Computed values

Q: What does r2SCAN give for LaCu9Cd2 in P63/mmc?
A: The atomic volume is 14.8 Å³/atom.

Task: estimate the r2SCAN result for FeAlN in P4/mmm, tetragonal.
Answer: atomic volume 9.7 Å³/atom

Q: What does r2SCAN give for Zn<sub>3</sub>Al<sub>6</sub>SiP<sub>4</sub>Se<sub>8</sub> in I-42m, tetragonal?
A: The atomic volume is 22.4 Å³/atom.

Q: What does r2SCAN+rVV10 give for Ga<sub>3</sub>Al<sub>2</sub>O<sub>6</sub>(AsO<sub>4</sub>) in C2/m, monoclinic?
A: The atomic volume is 10.7 Å³/atom.

Q: What does r2SCAN+rVV10 give for Lu2SeS2 in Immm?
A: The atomic volume is 25.2 Å³/atom.

Q: What does r2SCAN+rVV10 give for Cd2Zn3I8 in P21/m?
A: The atomic volume is 36.3 Å³/atom.

Q: What does r2SCANh give for TiWFe<sub>4</sub>Al<sub>2</sub> in P4/mmm, tetragonal?
A: The atomic volume is 11.9 Å³/atom.

Task: estimate the r2SCAN+rVV10 result for Cs2AuI5 in I4mm.
Answer: atomic volume 45.6 Å³/atom

Q: What does r2SCAN give for HfFeP<sub>6</sub> in C2/m, monoclinic?
A: The atomic volume is 17.2 Å³/atom.

Task: estimate the r2SCAN0 result for Ba<sub>31</sub>TmO<sub>31</sub>N in C2/m, monoclinic.
Answer: atomic volume 20.8 Å³/atom

Task: estimate the r2SCAN result for RhIn<sub>2</sub> in Fddd, orthorhombic.
Answer: atomic volume 19.8 Å³/atom

Task: estimate the r2SCAN result for Ca<sub>3</sub>LaFe<sub>8</sub>As<sub>8</sub> in P4/mmm, tetragonal.
Answer: atomic volume 18.7 Å³/atom

Task: estimate the r2SCAN result for Sc3TaN4 in Cmmm.
Answer: atomic volume 11.0 Å³/atom

Task: estimate the r2SCAN+rVV10 result for VMo<sub>2</sub>N<sub>5</sub> in Cmcm, orthorhombic.
Answer: atomic volume 11.4 Å³/atom

Task: estimate the r2SCAN+rVV10 result for Li<sub>8</sub>Ba<sub>3</sub>Ca<sub>3</sub>Si<sub>4</sub>N<sub>12</sub> in P2, monoclinic.
Answer: atomic volume 12.1 Å³/atom

Task: estimate the r2SCAN result for BaY<sub>2</sub>Sc<sub>29</sub>S<sub>32</sub> in P4/mmm, tetragonal.
Answer: atomic volume 18.4 Å³/atom

Task: estimate the r2SCAN+rVV10 result for EuHgSn<sub>2</sub>P<sub>2</sub> in P-3m1, trigonal.
Answer: atomic volume 25.6 Å³/atom

Task: estimate the r2SCAN result for Gd<sub>2</sub>GaHf<sub>3</sub>N<sub>3</sub> in Cmcm, orthorhombic.
Answer: atomic volume 16.0 Å³/atom

Task: estimate the r2SCAN result for Rh3Pt4As8P6 in P2/m.
Answer: atomic volume 17.1 Å³/atom

Task: estimate the r2SCAN+rVV10 result for MgInSbTe in Pmn2<sub>1</sub>, orthorhombic.
Answer: atomic volume 34.2 Å³/atom

Q: What does r2SCAN give for LaIr2 in Fd-3m?
A: The atomic volume is 19.0 Å³/atom.
Experimentally, it has a volume of 18.92 Å³/atom (diffraction).

Q: What does r2SCAN give for orthorhombic LaCrB4 in Pbam, #55?
A: The atomic volume is 11.0 Å³/atom.

Task: estimate the r2SCAN result for MgScReN<sub>4</sub> in Cmcm, orthorhombic.
Answer: atomic volume 12.8 Å³/atom

Q: What does r2SCAN+U give for rhombohedral barium nickelate in No. 166?
A: The atomic volume is 12.7 Å³/atom.
As measured, BaNiO3 (P63mc) has a volume of 13.20 Å³/atom (diffraction).